First-principles data

When CuNiO2 (Pmmm) is calculated with LDA, the density of states within about 0.4 eV of the Fermi level is 0.910 states/eV per atom and the largest spin moment on one atom is 0.000 μB.
We ran rSCAN on NbMo2 (P-3m1) (+3.6% isotropic strain within the (0001) plane) and found that its density of states within about 0.2 eV of the Fermi level is 0.536 states/eV per atom and its mean Fermi velocity is 7.450 10⁵ m/s.
We ran MACE-MPA-0 (machine-learned potential) on PbSiO3 (R32) and found that its volume is 11.9 Å³/atom. In experiments on PbSiO3 (P2/c), the volume is 14.93 Å³/atom (diffraction).
When MoReTe4 (P-6m2) (at a pressure of 4.5 GPa) is calculated with LDA (VWN), the density of states within about 0.2 eV of the Fermi level is 0.561 states/eV per atom and the largest spin moment on one atom is 0.000 μB.
We ran PBEsol on trihafnium tetranitride (I-43d) and found that its Poisson's ratio (Hill average) is 0.416.
When 3R-MoSSe (R3m) (under uniaxial strain of +3% in the [11-20] direction, other dimensions fixed) is calculated with GFN1-xTB (tight binding) (remark: without LO-TO splitting), the top optical phonon is 357 cm-1. Measurements on MoSSe (Janus 2H-type monolayer, P3m1) find a highest zone-centre phonon of 444 cm⁻¹ (monolayer, 10 K, Raman).
When Ca2Cd3As3 (P4mm) is calculated with LDA (remark: doubtful), the density of states within about 0.2 eV of the Fermi level is 0.361 states/eV per atom.
When Cu2PbO2 (C2/c) is calculated with LDA, the volume is 13.9 Å³/atom. As measured, Cu2PbO2 (C2/c) has a volume of 15.08 Å³/atom (diffraction).
When InScNP (P3m1) (+1.5% isotropic strain within the (0001) plane) is calculated with PBE (remark: doubtful), the mean electronic relative permittivity is 8.961.
We ran PBEsol on MgCd3Sn4O8 (P3m1) (lattice parameters set to MgCd3Zn4O8 values) and found that its mean distance to the nearest neighbour is 2.021 Å and its mean distance from the Sn site to its 4 nearest neighbours is 2.097 Å.
When iron palladium (R-3m) is calculated with PBEsol, the density of states within about 0.2 eV of the Fermi level is 0.920 states/eV per atom, the mean Fermi velocity is 3.674 10⁵ m/s, the spin polarisation near the Fermi level is -68.58 % and the largest spin moment on one atom is 2.884 μB. Measurements on FePd (CuAuI type, P4/mmm) find an ordered moment of 2.85 μB (for Fe).
We ran LDA on Li4BaN2 (I4_1/amd) and found that its calculated band gap is 0.72 eV.
When InGaTe2 (R3m) is calculated with r2SCAN+D3(BJ) (remark: doubtful: it includes the strain energy of another functional's geometry), the energy of formation is -0.41 eV/atom.
We ran PBEsol on Mg4Se3Te (Cm) and found that its calculated band gap is 1.94 eV.
When α-trisilicon tetranitride (P31c) (+1% isotropic strain within the (0001) plane) is calculated with GFN1-xTB (tight binding), the calculated smallest direct gap is 4.655 eV. When unstrained Si3N4 (P31c) is measured, the optical gap is 5.6 eV (powder, diffuse reflectance edge).
When a two-dimensional crystal of moly disulfide (uniaxial strain of +0.5% in the sheet plane, transverse to the shortest primitive vector) is calculated with PBE (remark: without LO-TO splitting), the top optical phonon is 458 cm-1.